Computed values

SCAN+rVV10 predicts that the (111) face of Cs2CeI6 (Fm-3m) (20.3 Å film) has an E_vac − E_VBM of 6.0 eV. DFT (PBEsol) gives the (110) face of CuBi3O6 (P2/m) (12.6 Å film) an E_vac − E_VBM of 5.3 eV. HSE06 hybrid DFT gives the (100) face of SnS (P4/nmm) (10.4 Å film) an E_vac − E_VBM of 4.5 eV. Measurements on SnS (orthorhombic (GeS-type, Pnma)) find an ionisation energy of 4.87 eV ((100) face, XPS secondary cut-off). HISS predicts that the (010) face of Ta3O7F (Cmmm) (16.0 Å film) has an E_vac − E_VBM of 7.1 eV. MS2 gives the (001) face of halite (NaCl) (5.6 Å film) an E_vac − E_VBM of 7.1 eV. In experiments on NaCl (Fm-3m), the ionisation energy is 8.54 eV (photoelectric threshold). HSE12s gives a free-standing 2D crystal of Cu2MoSe4 (I-42m) (4 layers) an E_vac − E_VBM of 6.0 eV. DFT-LDA gives the (100) face of Al6AsSb5 (C2) (6.4 Å film) an E_vac − E_VBM of 5.3 eV. DFT (PBEsol) predicts that the (11-20) face of Ga2Al2NP3 (R3m) (7.3 Å film) has an E_vac − E_VBM of 5.6 eV.